La6N3S4Br (Pnma): theory against experiment

Volume
- calculated, r2SCAN meta-GGA: 23.97 Å³/atom
- measured: 23.52 Å³/atom (diffraction)